Relaxed structures from a DFT study of W on Al's site in Al2O3 (R-3c)

They can include metastable forms and reference structures, such as a clean host or a free molecule. Learned potentials proposed many of the starting structures, and made any amorphous part.

A periodic cell (Al75O114W, charge -4, atomic moments summing to 0.9 μB), relaxed in r2SCAN with forces of up to 0.49 eV/Å left:
190
Lattice="7.1392 9.6176 4.3319 11.8987 -1.3739 -4.3319 -4.7595 10.9915 -4.3319" pbc="T T T"
O 7.905 7.94 -7.695
O 8.056 11.107 -7.75
O 5.37 9.77 -7.617
W 7.386 9.591 -6.46
Al 7.124 6.843 -6.3
Al 4.741 10.993 -6.299
Al 9.399 10.883 -5.843
O 6.202 8.126 -5.477
O 11.274 10.942 -5.505
O 8.797 4.201 -5.414
O 6.207 5.457 -5.429
O 10.989 5.498 -5.416
O 3.986 6.734 -5.395
O 8.782 6.671 -5.427
O 1.645 8.348 -5.404
O 11.13 8.371 -5.415
O 3.8 9.627 -5.411
O 1.631 10.884 -5.405
O 6.243 11.063 -5.367
O 3.988 12.506 -5.441
O 8.776 12.553 -5.364
O 10.99 13.747 -5.407
O 6.197 13.763 -5.409
O 8.805 15.015 -5.414
Al 9.198 8.474 -5.097
Al 7.152 4.12 -4.582
Al 11.893 4.133 -4.561
Al 4.728 8.243 -4.571
Al -0.006 8.252 -4.566
Al 2.367 12.374 -4.586
Al 11.916 12.358 -4.579
Al 9.541 16.481 -4.572
Al 7.093 12.391 -4.533
O 9.479 10.066 -4.231
Al 11.874 1.397 -4.126
Al 4.758 5.499 -4.097
Al 9.541 5.568 -4.068
Al -2.374 9.633 -4.104
Al 2.368 9.631 -4.095
Al 4.737 13.749 -4.104
Al 9.512 13.745 -4.081
Al 11.918 17.872 -4.069
Al 11.808 9.568 -4.031
Al 7.259 9.654 -3.984
O -1.518 11.078 -3.422
O 8.005 0.023 -3.256
O 10.209 1.301 -3.298
O 7.856 2.868 -3.26
O 5.675 4.122 -3.257
O 10.437 4.129 -3.255
O 7.863 5.384 -3.252
O -1.453 8.231 -3.253
O 12.875 8.183 -3.265
O 3.12 11.105 -3.255
O 12.651 11.125 -3.275
O 0.957 12.378 -3.276
O 3.103 13.636 -3.257
O 12.625 13.624 -3.256
O -1.613 13.689 -3.298
O 15.002 15.141 -3.256
O 12.798 16.427 -3.314
O 12.62 2.877 -3.25
O 3.1 5.403 -3.246
O 12.644 5.376 -3.24
O 0.727 6.983 -3.246
O 5.468 6.958 -3.209
O 8.084 8.216 -3.173
O 3.294 8.252 -3.245
O 0.735 9.502 -3.243
O 5.503 9.498 -3.245
O 5.626 12.433 -3.201
O 10.449 12.372 -3.238
O 7.855 13.673 -3.234
O 5.478 15.218 -3.237
O 10.243 15.222 -3.245
O 8.069 16.479 -3.221
O 10.245 17.738 -3.243
O 10.3 6.906 -3.143
O 7.747 11.208 -3.141
O 10.786 9.458 -2.583
Al 9.562 10.843 -2.587
Al 4.746 2.745 -2.416
Al 14.285 2.7 -2.417
Al 9.511 2.756 -2.419
Al 11.916 6.846 -2.361
Al -2.393 6.851 -2.401
Al 2.37 6.879 -2.4
Al 7.15 6.876 -2.402
Al -0.022 11.031 -2.424
Al 4.774 10.998 -2.419
Al 14.264 10.981 -2.419
Al 2.378 15.107 -2.413
Al 7.128 15.117 -2.392
Al 11.894 15.107 -2.407
Al 9.514 19.241 -2.405
Al 4.748 0.009 -1.961
Al 9.599 8.194 -1.97
Al 2.383 4.128 -1.926
Al 7.133 4.129 -1.94
Al 11.911 4.105 -1.922
Al 4.77 8.244 -1.929
Al 14.275 8.227 -1.944
Al -0.019 8.27 -1.913
Al 2.372 12.351 -1.932
Al 7.15 12.385 -1.878
Al 11.881 12.368 -1.917
Al 16.651 12.351 -1.925
Al -0.006 16.481 -1.933
Al 4.758 16.476 -1.936
Al 9.511 16.485 -1.918
O 4.034 1.515 -1.118
O 1.454 2.779 -1.131
O 6.218 2.768 -1.09
O -0.736 4.029 -1.093
O 4.045 4.044 -1.105
O 8.781 4.025 -1.09
O 1.651 5.615 -1.078
O 6.41 5.607 -1.082
O 15.936 5.603 -1.091
O 13.393 6.845 -1.078
O 3.834 6.876 -1.079
O 8.601 6.853 -1.058
O 1.648 8.128 -1.09
O 6.404 8.13 -1.067
O 15.91 8.126 -1.112
O 4.028 9.725 -1.09
O 8.789 9.738 -1.107
O 13.522 9.716 -1.11
O 1.466 10.973 -1.097
O 6.197 10.998 -1.059
O 15.715 10.977 -1.1
O 4.017 12.25 -1.077
O 13.554 12.254 -1.091
O 1.671 13.856 -1.092
O 6.401 13.864 -1.063
O 11.16 13.868 -1.085
O 3.844 15.1 -1.092
O 8.586 15.122 -1.072
O 1.655 16.359 -1.109
O 6.407 16.371 -1.074
O 4.032 17.94 -1.132
O 6.228 19.2 -1.135
O 11.207 5.535 -1.033
O 8.767 12.3 -1.037
O 11.189 7.965 -0.925
O 11.011 11.136 -0.932
Al 11.829 9.595 -0.349
Al 2.387 17.836 -0.278
Al 2.386 1.399 -0.152
Al 4.762 5.501 -0.241
Al 9.538 5.496 -0.243
Al 2.37 9.618 -0.248
Al 7.161 9.619 -0.245
Al 16.644 9.605 -0.249
Al 4.753 13.732 -0.238
Al 9.514 13.749 -0.232
Al 4.755 2.751 0.227
Al 2.384 6.866 0.246
Al 7.153 6.865 0.234
Al 4.764 10.982 0.236
Al 9.523 11.028 0.19
Al 14.242 10.991 0.231
Al 2.375 15.087 0.234
Al 7.132 15.123 0.248
Al 11.914 6.845 0.296
O 5.496 4.238 1.072
O 3.306 5.496 1.084
O 8.054 5.478 1.076
O 10.246 6.718 1.107
O 5.497 6.756 1.079
O 3.137 8.338 1.067
O 12.644 8.347 1.101
O 7.87 8.351 1.074
O 5.685 9.612 1.075
O 10.431 9.613 1.057
O 3.116 10.875 1.074
O 7.871 10.88 1.069
O 12.634 10.883 1.097
O 5.489 12.481 1.075
O 10.231 12.517 1.101
O 3.304 13.721 1.074
O 8.045 13.77 1.088
O 5.484 14.999 1.083
Al 4.769 8.245 1.931
Al 9.522 8.238 1.918
Al 7.156 12.367 1.917
Al 7.151 9.63 2.418
O 6.213 8.245 3.233
O 8.797 9.496 3.227
O 6.371 11.12 3.191

A periodic cell (Al31O48W, charge -4, atomic moments summing to 0.9 μB), relaxed in r2SCAN with forces of up to 0.61 eV/Å left:
80
Lattice="-4.7595 -8.2436 0 -9.5189 0 0 -4.7595 -2.7479 -8.6638" pbc="T T T"
Al -9.488 -8.196 -8.474
Al -11.795 -4.119 -8.538
Al -7.199 -4.127 -8.513
Al -14.285 -8.19 -8.364
O -13.5 -4.107 -7.941
O -6.344 -5.545 -7.757
O -6.478 -2.598 -7.819
O -8.548 -9.645 -7.717
O -15.938 -8.371 -7.657
O -11.186 -8.279 -7.697
O -11.126 -2.642 -7.652
O -13.395 -9.587 -7.624
O -13.56 -6.681 -7.593
O -8.792 -6.724 -7.644
O -10.969 -5.475 -7.635
O -8.813 -4.209 -7.643
Al -7.11 -6.868 -6.768
Al -11.937 -6.826 -6.78
Al -9.516 -2.706 -6.775
Al -11.918 -9.549 -6.42
W -4.889 -2.986 -6.403
Al -16.639 -9.606 -6.314
Al -9.493 -5.482 -6.303
Al -14.336 -5.429 -5.761
O -7.938 -8.136 -5.593
O -15.188 -7.04 -5.601
O -14.994 -9.748 -5.492
O -10.369 -9.505 -5.46
O -12.628 -8.093 -5.504
O -10.424 -6.826 -5.476
O -7.846 -5.581 -5.482
O -8.077 -2.724 -5.541
O -12.531 -5.579 -5.434
O -10.209 -4.026 -5.448
O -12.602 -2.698 -5.37
Al -6.817 -3.96 -5.04
Al -9.483 -8.192 -4.651
Al -11.84 -4.1 -4.559
Al -14.29 -8.273 -4.483
O -5.761 -5.198 -4.185
Al -11.887 -6.869 -4.148
Al -9.439 -2.796 -4.15
Al -7.06 -6.673 -4.025
Al -4.761 -2.778 -3.951
O -6.319 -8.238 -3.477
O -13.506 -6.928 -3.412
O -8.744 -1.333 -3.426
O -10.991 -8.225 -3.275
O -8.845 -6.954 -3.341
O -11.148 -5.376 -3.283
O -11.091 -2.843 -3.251
O -4.023 -1.237 -3.308
O -8.605 -4.157 -3.25
O -3.75 -4.096 -3.217
O -6.428 -2.852 -3.218
Al -4.851 -5.615 -2.547
Al -7.253 -1.333 -2.495
Al -2.267 -1.279 -2.511
O -6.736 -5.908 -2.401
Al -9.542 -5.469 -2.407
Al -9.53 -8.238 -2.03
Al -7.196 -4.123 -1.993
Al -11.915 -4.081 -1.948
O -7.875 -8.293 -1.212
O -10.239 -6.767 -1.155
O -3.147 -2.571 -1.172
O -12.539 -8.31 -1.139
O -12.782 -5.457 -1.113
O -10.318 -4.21 -1.102
O -5.477 -4.208 -1.14
O -7.874 -2.619 -1.144
O -10.454 -1.365 -1.093
O -5.644 -1.367 -1.138
O -5.299 -6.791 -0.955
O -8.264 -5.332 -0.958
Al -7.113 -6.703 -0.632
Al -14.187 -8.298 -0.394
Al -11.834 -6.815 -0.316
Al -4.754 -2.75 -0.307
Al -9.55 -2.798 -0.192

A periodic cell (Al31O48W, charge -3), relaxed in r2SCAN with forces of up to 0.16 eV/Å left:
80
Lattice="-4.7595 -8.2436 0 -9.5189 0 0 -4.7595 -2.7479 -8.6638" pbc="T T T"
Al -9.578 -8.214 -8.513
Al -11.91 -4.15 -8.488
Al -7.153 -4.081 -8.481
Al -14.338 -8.27 -8.392
O -8.674 -9.535 -7.777
O -6.278 -5.551 -7.667
O -13.533 -4.411 -7.695
O -11.126 -2.689 -7.714
O -13.408 -9.602 -7.6
O -15.975 -8.382 -7.555
O -11.205 -8.327 -7.639
O -13.574 -6.825 -7.583
O -8.835 -6.753 -7.625
O -11.005 -5.517 -7.613
O -8.824 -4.243 -7.613
O -6.567 -2.588 -7.616
Al -11.934 -6.894 -6.758
Al -7.198 -6.911 -6.776
Al -9.566 -2.732 -6.772
W -4.539 -2.762 -6.543
Al -14.339 -5.579 -6.362
Al -11.95 -9.635 -6.314
Al -9.567 -5.476 -6.284
Al -16.754 -9.695 -5.916
O -14.933 -9.697 -5.479
O -12.678 -5.662 -5.457
O -5.662 -4.193 -5.53
O -10.38 -9.615 -5.406
O -12.644 -8.132 -5.449
O -7.945 -8.079 -5.392
O -15.248 -6.903 -5.444
O -10.473 -6.841 -5.437
O -7.928 -5.62 -5.45
O -10.333 -3.992 -5.447
O -8.107 -2.77 -5.437
Al -12.236 -3.893 -5.097
Al -14.265 -8.243 -4.597
Al -7.175 -4.132 -4.618
Al -9.602 -8.195 -4.532
O -12.088 -2.26 -4.286
Al -7.171 -6.866 -4.111
Al -11.917 -6.771 -4.098
Al -9.579 -2.784 -4.071
Al -4.645 -2.68 -4.025
O -11.052 -8.175 -3.252
O -6.228 -8.241 -3.275
O -13.575 -6.965 -3.288
O -8.813 -6.945 -3.255
O -6.417 -5.396 -3.281
O -8.565 -4.166 -3.297
O -3.841 -4.139 -3.26
O -6.393 -2.858 -3.311
O -8.78 -1.231 -3.295
O -11.141 -5.416 -3.205
O -4.203 -1.145 -3.165
O -10.687 -2.884 -2.693
Al -2.377 -1.49 -2.608
Al -4.757 -5.487 -2.45
Al -7.155 -1.363 -2.465
Al -9.529 -5.497 -2.388
Al -11.843 -4.157 -2.015
Al -7.152 -4.139 -1.989
Al -14.309 -8.228 -1.932
Al -9.554 -8.225 -1.891
O -5.54 -6.723 -1.163
O -7.903 -2.667 -1.17
O -3.137 -2.632 -1.155
O -12.65 -8.363 -1.113
O -7.919 -8.339 -1.101
O -10.268 -6.783 -1.065
O -12.834 -5.48 -1.134
O -8.057 -5.505 -1.119
O -5.512 -4.21 -1.131
O -5.725 -1.41 -1.124
O -10.251 -4.365 -0.984
O -10.442 -1.238 -0.982
Al -9.596 -2.756 -0.391
Al -7.172 -6.881 -0.27
Al -4.755 -2.741 -0.278
Al -11.927 -6.862 -0.182

A periodic cell (Al75O114W, charge -3), relaxed in r2SCAN with forces of up to 0.23 eV/Å left:
190
Lattice="7.1392 9.6176 4.3319 11.8987 -1.3739 -4.3319 -4.7595 10.9915 -4.3319" pbc="T T T"
O 7.907 7.976 -7.664
O 8.035 11.085 -7.736
O 5.351 9.769 -7.625
W 7.374 9.61 -6.514
Al 7.119 6.801 -6.293
Al 4.738 10.993 -6.304
Al 9.44 10.901 -5.882
O 6.256 8.18 -5.488
O 11.27 10.917 -5.465
O 8.798 4.209 -5.413
O 6.208 5.459 -5.42
O 10.987 5.499 -5.413
O 4.007 6.742 -5.401
O 8.778 6.685 -5.431
O 1.652 8.351 -5.402
O 11.122 8.375 -5.41
O 3.814 9.627 -5.41
O 1.638 10.882 -5.399
O 6.294 11.001 -5.379
O 4.001 12.496 -5.436
O 8.763 12.541 -5.368
O 10.987 13.739 -5.404
O 6.199 13.753 -5.409
O 8.804 15.011 -5.413
Al 9.215 8.463 -5.062
Al 7.156 4.116 -4.572
Al 11.897 4.133 -4.561
Al 0.007 8.247 -4.563
Al 4.751 8.246 -4.571
Al 2.372 12.372 -4.58
Al 11.922 12.359 -4.567
Al 9.537 16.481 -4.571
Al 7.09 12.405 -4.509
O 9.326 10.108 -4.264
Al 11.866 1.401 -4.138
Al 4.759 5.496 -4.091
Al 9.543 5.56 -4.066
Al -2.352 9.612 -4.123
Al 2.378 9.629 -4.09
Al 9.512 13.744 -4.079
Al 4.732 13.756 -4.099
Al 11.909 17.87 -4.075
Al 11.879 9.566 -4.038
Al 7.292 9.682 -3.984
O -1.56 11.076 -3.373
O 8.005 0.026 -3.254
O 10.217 1.293 -3.287
O 7.859 2.866 -3.254
O 10.442 4.124 -3.253
O 7.867 5.381 -3.252
O 12.888 8.18 -3.263
O 5.523 9.505 -3.255
O 3.12 11.104 -3.251
O 12.666 11.125 -3.266
O 0.948 12.371 -3.263
O 3.099 13.637 -3.254
O 12.628 13.626 -3.251
O -1.625 13.659 -3.265
O 15.003 15.158 -3.255
O 12.808 16.436 -3.296
O 12.62 2.865 -3.25
O 5.678 4.122 -3.248
O 3.106 5.4 -3.243
O 12.648 5.371 -3.241
O 10.303 6.903 -3.151
O 0.732 6.985 -3.244
O 5.483 6.966 -3.227
O -1.45 8.23 -3.25
O 8.092 8.212 -3.218
O 3.306 8.252 -3.246
O 0.735 9.503 -3.238
O 5.622 12.432 -3.214
O 10.452 12.368 -3.24
O 7.857 13.68 -3.231
O 5.479 15.224 -3.237
O 10.244 15.222 -3.243
O 8.071 16.487 -3.221
O 10.244 17.738 -3.241
O 7.721 11.23 -3.121
O 10.739 9.454 -2.698
Al 9.552 10.852 -2.601
Al 4.749 2.746 -2.406
Al 14.28 2.707 -2.41
Al 9.513 2.755 -2.416
Al 11.921 6.846 -2.369
Al -2.384 6.851 -2.399
Al 2.378 6.879 -2.399
Al 7.16 6.877 -2.409
Al -0.018 11.02 -2.416
Al 4.777 10.999 -2.417
Al 14.276 10.985 -2.411
Al 2.379 15.111 -2.41
Al 7.13 15.127 -2.392
Al 11.888 15.101 -2.406
Al 9.518 19.241 -2.402
Al 9.61 8.2 -1.982
Al 4.754 0.009 -1.945
Al 2.384 4.125 -1.923
Al 7.134 4.128 -1.932
Al 11.91 4.107 -1.921
Al 4.777 8.242 -1.934
Al 14.28 8.226 -1.941
Al -0.015 8.268 -1.908
Al 2.377 12.351 -1.927
Al 7.15 12.396 -1.858
Al 11.884 12.358 -1.91
Al 16.655 12.356 -1.925
Al -0.006 16.478 -1.929
Al 4.761 16.482 -1.936
Al 9.517 16.488 -1.916
O 4.033 1.506 -1.098
O 1.456 2.769 -1.118
O 6.218 2.762 -1.083
O -0.732 4.028 -1.092
O 4.04 4.032 -1.09
O 8.784 4.022 -1.086
O 1.654 5.612 -1.078
O 6.413 5.608 -1.082
O 15.938 5.599 -1.086
O 13.391 6.847 -1.077
O 3.843 6.872 -1.083
O 8.605 6.862 -1.067
O 1.652 8.128 -1.088
O 6.416 8.133 -1.078
O 15.913 8.123 -1.114
O 4.04 9.722 -1.094
O 8.794 9.734 -1.121
O 13.533 9.717 -1.104
O 1.471 10.966 -1.088
O 6.198 11.004 -1.052
O 15.722 10.982 -1.096
O 4.021 12.254 -1.075
O 13.555 12.255 -1.082
O 1.671 13.854 -1.088
O 6.402 13.871 -1.06
O 11.163 13.864 -1.082
O 3.844 15.108 -1.088
O 8.592 15.125 -1.069
O 1.655 16.364 -1.102
O 6.41 16.377 -1.073
O 4.035 17.951 -1.114
O 6.23 19.206 -1.118
O 11.206 5.546 -1.035
O 11.015 11.098 -0.952
O 8.777 12.299 -1.035
O 11.2 8.002 -0.947
Al 7.166 9.621 -0.25
Al 11.859 9.6 -0.302
Al 16.641 9.603 -0.255
Al 2.383 17.842 -0.273
Al 2.388 1.396 -0.163
Al 4.765 5.498 -0.239
Al 9.537 5.501 -0.244
Al 2.392 9.608 -0.246
Al 4.753 13.737 -0.236
Al 9.518 13.749 -0.229
Al 4.754 2.749 0.241
Al 2.388 6.861 0.245
Al 7.153 6.868 0.231
Al 4.767 10.984 0.239
Al 9.531 11.024 0.185
Al 14.246 10.995 0.237
Al 2.376 15.09 0.234
Al 11.914 6.853 0.285
Al 7.137 15.123 0.251
O 5.495 4.235 1.079
O 3.308 5.491 1.087
O 8.056 5.486 1.079
O 10.247 6.732 1.104
O 5.499 6.755 1.08
O 3.143 8.333 1.065
O 12.642 8.35 1.106
O 7.875 8.352 1.073
O 5.689 9.61 1.076
O 10.436 9.617 1.069
O 3.121 10.876 1.078
O 7.877 10.877 1.068
O 12.634 10.881 1.105
O 5.491 12.484 1.076
O 10.238 12.509 1.104
O 3.308 13.729 1.078
O 8.05 13.766 1.093
O 5.488 15.002 1.085
Al 4.772 8.242 1.928
Al 9.523 8.245 1.911
Al 7.156 12.364 1.91
Al 7.15 9.627 2.411
O 6.216 8.243 3.239
O 8.797 9.499 3.236
O 6.376 11.118 3.193

A periodic cell (Al31O48W, charge +3), relaxed in HSE06 with forces of up to 0.17 eV/Å left:
80
Lattice="-4.7595 -8.2436 0 -9.5189 0 0 -4.7595 -2.7479 -8.6638" pbc="T T T"
Al -9.573 -8.171 -8.487
Al -7.173 -4.208 -8.487
Al -11.804 -4.112 -8.487
Al -14.276 -8.245 -8.429
O -13.338 -9.629 -7.588
O -8.666 -9.614 -7.576
O -15.944 -8.363 -7.588
O -11.183 -8.384 -7.572
O -8.803 -6.762 -7.594
O -13.546 -6.739 -7.588
O -10.97 -5.483 -7.594
O -6.181 -5.496 -7.574
O -13.505 -4.175 -7.576
O -8.777 -4.244 -7.594
O -6.377 -2.697 -7.578
O -11.184 -2.608 -7.573
Al -7.17 -6.868 -6.747
Al -11.877 -6.844 -6.746
Al -9.503 -2.779 -6.746
W -4.757 -2.75 -6.719
Al -9.517 -5.497 -6.256
Al -16.517 -9.558 -6.225
Al -12.017 -9.53 -6.224
Al -14.293 -5.648 -6.224
O -14.948 -9.733 -5.401
O -10.284 -9.739 -5.407
O -7.882 -8.161 -5.437
O -12.653 -8.085 -5.401
O -15.228 -6.92 -5.401
O -10.448 -6.87 -5.424
O -12.64 -5.583 -5.436
O -7.862 -5.619 -5.424
O -10.241 -4.004 -5.425
O -5.462 -4.044 -5.412
O -8.028 -2.751 -5.437
O -12.804 -2.712 -5.411
Al -14.276 -8.245 -4.523
Al -9.505 -8.194 -4.548
Al -11.859 -4.158 -4.548
Al -7.186 -4.139 -4.548
Al -11.901 -6.874 -4.082
Al -7.132 -6.873 -4.082
Al -9.517 -2.744 -4.082
Al -4.758 -2.747 -3.895
O -10.964 -8.248 -3.261
O -8.777 -6.983 -3.251
O -11.174 -5.393 -3.251
O -6.411 -5.375 -3.261
O -8.599 -4.113 -3.251
O -11.174 -2.868 -3.26
O -6.212 -8.247 -3.239
O -13.55 -6.983 -3.238
O -3.832 -4.137 -3.25
O -6.422 -2.858 -3.248
O -8.787 -1.259 -3.239
O -4.016 -1.253 -3.249
Al -9.516 -5.497 -2.427
Al -4.77 -5.514 -2.425
Al -7.146 -1.356 -2.424
Al -2.355 -1.377 -2.424
Al -14.276 -8.245 -1.915
Al -9.496 -8.242 -1.924
Al -11.904 -4.143 -1.924
Al -7.15 -4.107 -1.923
O -7.845 -8.368 -1.071
O -12.619 -8.341 -1.061
O -10.212 -6.762 -1.092
O -5.503 -6.764 -1.061
O -12.838 -5.511 -1.071
O -8.074 -5.468 -1.092
O -10.263 -4.265 -1.092
O -5.496 -4.223 -1.102
O -3.112 -2.655 -1.102
O -7.869 -2.616 -1.071
O -10.427 -1.388 -1.061
O -5.663 -1.373 -1.102
Al -11.835 -6.852 -0.31
Al -7.183 -6.828 -0.308
Al -9.531 -2.813 -0.31
Al -4.757 -2.75 -0.246

A periodic cell (Al31O48W, charge +2, net moment 1 μB), relaxed in HSE06:
80
Lattice="-4.7595 -8.2436 0 -9.5189 0 0 -4.7595 -2.7479 -8.6638" pbc="T T T"
Al -9.536 -8.193 -8.461
Al -7.17 -4.202 -8.492
Al -11.831 -4.119 -8.47
Al -14.274 -8.247 -8.431
O -13.332 -9.625 -7.585
O -8.576 -9.568 -7.616
O -11.169 -8.382 -7.569
O -15.918 -8.346 -7.586
O -13.535 -6.768 -7.587
O -8.787 -6.75 -7.593
O -10.958 -5.491 -7.595
O -6.188 -5.494 -7.582
O -13.477 -4.272 -7.591
O -8.773 -4.237 -7.595
O -6.399 -2.68 -7.611
O -11.169 -2.619 -7.578
Al -7.15 -6.862 -6.745
Al -11.871 -6.849 -6.747
Al -9.504 -2.768 -6.75
W -4.784 -2.762 -6.733
Al -16.557 -9.561 -6.259
Al -9.51 -5.494 -6.26
Al -11.993 -9.531 -6.216
Al -14.267 -5.611 -6.249
O -14.967 -9.729 -5.412
O -10.287 -9.705 -5.379
O -12.647 -8.088 -5.4
O -7.868 -8.144 -5.426
O -15.212 -6.899 -5.408
O -10.44 -6.863 -5.422
O -12.622 -5.594 -5.426
O -7.859 -5.611 -5.423
O -5.462 -4.072 -5.393
O -10.238 -4.003 -5.426
O -12.814 -2.716 -5.417
O -8.029 -2.747 -5.435
Al -9.504 -8.198 -4.557
Al -11.866 -4.147 -4.556
Al -7.17 -4.136 -4.551
Al -14.28 -8.24 -4.539
Al -11.898 -6.867 -4.083
Al -7.13 -6.868 -4.089
Al -9.516 -2.742 -4.09
Al -4.766 -2.738 -3.942
O -10.967 -8.239 -3.251
O -8.779 -6.978 -3.251
O -11.168 -5.383 -3.253
O -6.41 -5.378 -3.252
O -8.596 -4.115 -3.258
O -3.831 -4.123 -3.255
O -11.172 -2.86 -3.264
O -6.21 -8.242 -3.245
O -13.549 -6.979 -3.242
O -6.418 -2.859 -3.244
O -8.787 -1.258 -3.249
O -4.019 -1.251 -3.249
Al -9.515 -5.493 -2.422
Al -4.76 -5.505 -2.417
Al -7.146 -1.36 -2.417
Al -2.36 -1.371 -2.428
Al -14.273 -8.243 -1.921
Al -9.508 -8.238 -1.923
Al -11.894 -4.132 -1.928
Al -7.141 -4.114 -1.926
O -12.621 -8.353 -1.074
O -7.851 -8.363 -1.081
O -10.227 -6.757 -1.087
O -5.495 -6.763 -1.068
O -12.825 -5.495 -1.091
O -8.068 -5.478 -1.094
O -10.249 -4.247 -1.094
O -5.489 -4.232 -1.093
O -7.859 -2.631 -1.089
O -3.112 -2.648 -1.105
O -10.429 -1.386 -1.073
O -5.666 -1.374 -1.097
Al -11.869 -6.856 -0.282
Al -7.17 -6.834 -0.298
Al -9.509 -2.791 -0.284
Al -4.759 -2.752 -0.246

A periodic cell (Al31O48W, charge +1, net moment 2 μB), relaxed in HSE06 with forces of up to 0.10 eV/Å left:
80
Lattice="-4.7595 -8.2436 0 -9.5189 0 0 -4.7595 -2.7479 -8.6638" pbc="T T T"
Al -9.531 -8.202 -8.454
Al -7.168 -4.166 -8.456
Al -11.841 -4.127 -8.461
Al -14.275 -8.245 -8.426
O -13.369 -9.614 -7.579
O -8.538 -9.519 -7.638
O -11.168 -8.37 -7.573
O -15.908 -8.337 -7.581
O -13.541 -6.777 -7.58
O -8.787 -6.746 -7.59
O -10.964 -5.502 -7.591
O -6.198 -5.491 -7.575
O -13.474 -4.316 -7.628
O -8.796 -4.239 -7.589
O -11.175 -2.627 -7.578
O -6.506 -2.648 -7.625
Al -11.883 -6.863 -6.745
Al -7.147 -6.863 -6.744
Al -9.518 -2.761 -6.744
W -4.76 -2.76 -6.741
Al -16.593 -9.572 -6.262
Al -14.276 -5.578 -6.25
Al -9.517 -5.496 -6.26
Al -11.97 -9.575 -6.248
O -14.986 -9.731 -5.409
O -10.292 -9.709 -5.368
O -12.639 -8.113 -5.406
O -7.872 -8.137 -5.42
O -15.21 -6.892 -5.406
O -10.443 -6.868 -5.419
O -12.626 -5.603 -5.42
O -7.868 -5.615 -5.418
O -5.487 -4.076 -5.358
O -10.246 -4.01 -5.42
O -8.054 -2.751 -5.42
O -12.784 -2.719 -5.375
Al -14.279 -8.246 -4.553
Al -9.512 -8.215 -4.558
Al -11.875 -4.142 -4.556
Al -7.169 -4.137 -4.555
Al -11.899 -6.872 -4.088
Al -7.135 -6.872 -4.088
Al -9.519 -2.746 -4.09
Al -4.765 -2.752 -3.975
O -8.787 -6.981 -3.253
O -11.167 -5.385 -3.255
O -8.599 -4.124 -3.255
O -10.974 -8.241 -3.245
O -6.213 -8.246 -3.246
O -13.549 -6.983 -3.247
O -6.414 -5.388 -3.24
O -3.83 -4.126 -3.243
O -11.166 -2.861 -3.245
O -6.418 -2.865 -3.24
O -8.79 -1.261 -3.248
O -4.028 -1.258 -3.245
Al -9.517 -5.497 -2.414
Al -4.756 -5.507 -2.412
Al -7.147 -1.371 -2.414
Al -2.37 -1.369 -2.413
Al -14.276 -8.245 -1.924
Al -9.518 -8.24 -1.925
Al -11.891 -4.123 -1.926
Al -7.14 -4.127 -1.924
O -12.624 -8.356 -1.077
O -7.87 -8.362 -1.097
O -10.239 -6.757 -1.089
O -5.488 -6.765 -1.072
O -12.817 -5.487 -1.105
O -8.065 -5.493 -1.087
O -10.244 -4.242 -1.089
O -5.487 -4.233 -1.089
O -7.858 -2.643 -1.1
O -3.109 -2.642 -1.09
O -10.434 -1.377 -1.071
O -5.673 -1.378 -1.092
Al -11.881 -6.85 -0.27
Al -7.161 -6.863 -0.267
Al -9.506 -2.776 -0.268
Al -4.756 -2.752 -0.241

A periodic cell (Al31O48W, net moment 3 μB), relaxed in HSE06:
80
Lattice="-4.7595 -8.2436 0 -9.5189 0 0 -4.7595 -2.7479 -8.6638" pbc="T T T"
Al -14.276 -8.245 -8.425
Al -9.525 -8.211 -8.446
Al -11.863 -4.132 -8.446
Al -7.161 -4.147 -8.446
O -13.392 -9.604 -7.578
O -8.501 -9.474 -7.635
O -11.169 -8.36 -7.58
O -15.895 -8.329 -7.578
O -13.541 -6.799 -7.579
O -8.784 -6.742 -7.591
O -10.962 -5.509 -7.591
O -6.209 -5.496 -7.58
O -13.468 -4.388 -7.635
O -8.803 -4.238 -7.59
O -11.171 -2.632 -7.581
O -6.581 -2.628 -7.636
Al -11.89 -6.871 -6.744
Al -7.14 -6.866 -6.744
Al -9.52 -2.755 -6.744
W -4.756 -2.75 -6.735
Al -16.612 -9.585 -6.263
Al -11.948 -9.598 -6.263
Al -14.269 -5.552 -6.263
Al -9.517 -5.497 -6.264
O -14.988 -9.729 -5.408
O -12.637 -8.121 -5.408
O -7.868 -8.13 -5.413
O -15.204 -6.887 -5.407
O -10.441 -6.864 -5.417
O -12.621 -5.611 -5.413
O -7.87 -5.615 -5.417
O -10.239 -4.014 -5.418
O -8.062 -2.753 -5.413
O -10.319 -9.674 -5.342
O -5.499 -4.105 -5.343
O -12.732 -2.714 -5.342
Al -14.276 -8.245 -4.559
Al -9.518 -8.218 -4.559
Al -11.873 -4.136 -4.559
Al -7.16 -4.138 -4.559
Al -11.901 -6.871 -4.092
Al -7.135 -6.875 -4.092
Al -9.514 -2.745 -4.092
Al -4.757 -2.749 -4.041
O -8.791 -6.978 -3.256
O -11.163 -5.383 -3.257
O -8.596 -4.128 -3.257
O -10.981 -8.231 -3.231
O -6.213 -8.246 -3.246
O -13.549 -6.983 -3.245
O -6.416 -5.397 -3.231
O -3.827 -4.12 -3.245
O -11.151 -2.86 -3.231
O -6.408 -2.869 -3.245
O -8.788 -1.26 -3.246
O -4.035 -1.258 -3.245
Al -9.517 -5.497 -2.411
Al -4.75 -5.5 -2.413
Al -7.142 -1.381 -2.413
Al -2.378 -1.368 -2.412
Al -14.276 -8.245 -1.91
Al -9.527 -8.243 -1.93
Al -11.889 -4.115 -1.93
Al -7.134 -4.133 -1.93
O -12.625 -8.36 -1.073
O -7.884 -8.359 -1.116
O -10.246 -6.755 -1.091
O -5.485 -6.76 -1.073
O -12.811 -5.48 -1.116
O -8.064 -5.5 -1.091
O -10.24 -4.239 -1.091
O -5.483 -4.234 -1.089
O -7.855 -2.654 -1.117
O -3.11 -2.638 -1.089
O -10.44 -1.374 -1.072
O -5.678 -1.379 -1.089
Al -7.161 -6.876 -0.259
Al -11.889 -6.848 -0.259
Al -9.5 -2.768 -0.259
Al -4.757 -2.749 -0.241
